Computed values

PET-OMat-S (machine-learned potential) gives Ti3CoRh2 in P4/mmm a V/N of 14.4 Å3/atom.
HISS predicts that HfSnO4 in Cmmm has a theoretical Eg (direct) of 5.114 eV.
SevenNet-0 (machine-learned potential) gives NaBaAgHfSe4 in I-4 a single-crystal elastic constant C11 of 46.99 GPa, a single-crystal elastic constant C12 of 29.92 GPa, a single-crystal elastic constant C13 of 18.97 GPa, a single-crystal elastic constant C33 of 39.02 GPa and a single-crystal elastic constant C44 of 6.19 GPa.
DFT (r2SCAN) gives TiRhAl4 in Cmmm a V/N of 18.3 Å3/atom.
hybrid DFT (HSE06) gives BaCaAg2Te2F2 in P4mm (at 1 GPa) a theoretical energy band gap of 2.27 eV.
hybrid DFT (HSE06) predicts that Sr2IrNiO6 in Fm-3m has an E_f of -1.79 eV/atom.
AM05 predicts that TiAgCu in I4mm has an electronic density of states near the Fermi level (within about 0.2 eV) of 0.763 states/eV per atom, a mean magnitude of the group velocity on the Fermi surface of 1.673 10⁵ m/s and a maximum site-projected spin moment of 0.028 μB.
DFT (PBEsol) predicts that K2Mg2PBi in P4mm has a Hill-averaged shear modulus GH of 17.31 GPa, an isotropic Young's modulus in the Voigt–Reuss–Hill (VRH) scheme of 42.37 GPa, a single-crystal elastic constant C11 of 62.05 GPa, a single-crystal elastic constant C12 of 7.55 GPa and a single-crystal elastic constant C13 of 14.01 GPa.
PET-OMAD-S+D3(BJ) (machine-learned potential) gives Sr2STe in P4/mmm a V/N of 30.3 Å3/atom.
DFT (PBEsol) predicts that CdZn4Se2Te3 in R3m (on the lattice of CdZn4S2Te3) has a theoretical energy band gap of 0.69 eV.
DFT (PBEsol) predicts that HfMo2PtS8 in C2/m has a ρ_calc of 5.922 g/cm3, a nearest-neighbor distance averaged over all atoms of 2.412 Å, a lattice constant a of 11.89 Å, a lattice constant b of 6.526 Å, a c of 6.995 Å and a conventional unit cell angle β of 121.9 degrees.
As measured, unstrained MoP (P-6m2) has a band gap of 0 eV (a metal, no gap). DFT (r2SCAN) gives hexagonal molybdenum monophosphide (biaxial ε∥ = -1.5%, (11-20) plane) a theoretical energy band gap of 0.00 eV.
DFT (r2SCAN) predicts that CsLi2F3 in I4/mmm has a mean clamped-ion dielectric constant of 2.293, a n_avg (long-wavelength limit, mean over directions) of 1.514 and a Δn (ne − no) of 0.000.
DFT (PBEsol) predicts that CsSrSb in P4/nmm has a single-crystal elastic constant C33 of 26.78 GPa, a single-crystal elastic constant C44 of 4.46 GPa, a Poisson's ratio (Hill) of 0.301, a longitudinal wave speed cL in a polycrystal of 2.523 km/s, a transverse acoustic velocity vT in polycrystalline form of 1.347 km/s and a Debye temperature ΘD from the average sound velocity of 124.7 K.
hybrid DFT (HSE06) gives Co3CuAl2 in P4mm (biaxial ε∥ = -1.5%, (001) plane) a V/N of 12.5 Å3/atom.
DFT-LDA gives CaSnCl4 in C2/m a lowest Γ-point phonon frequency excluding acoustic modes (imaginary reported as negative) of 29.64 1/cm.
MACE-MPA-0 (machine-learned potential) gives Zr5Hg in P4/mmm a V/N of 22.8 Å3/atom.
SCAN+rVV10 gives ZrRuAl2 in F-43m a V/N of 15.7 Å3/atom.
HSE06+BSE predicts that Mg2OS in Pmmn (biaxial ε∥ = -0.8%, (001) plane) has a n_BSE(589 nm) of 2.287.
hybrid DFT (HSE06) predicts that Cs2CaBrClI2 in Immm (remark: doubtful: it includes the strain energy of another functional's geometry) has a ΔE_mix vs. I4/mmm Cs2CaCl2I2 and I4/mmm Cs2CaBr2I2 of 0.397 meV/atom.
r2SCAN+D3(BJ) predicts that Zr3SSe3Te2 in P3m1 has a V/N of 26.8 Å3/atom.
r2SCAN+D3(BJ) predicts that Lu2PbI2 in R-3m (biaxially strained by -2.25% in the (0001) plane, cell otherwise fixed) has a strain energy per atom of 9.730 meV/atom and an average in-plane stress (tensile positive) of -2.045 GPa.
DFT (PBEsol) gives Pb3S2Se in I4/mmm a theoretical energy band gap of 0.16 eV.
DFT-LDA gives BaPd2P2 in P4/mmm an electronic density of states near the Fermi level (within about 0.2 eV) of 0.396 states/eV per atom.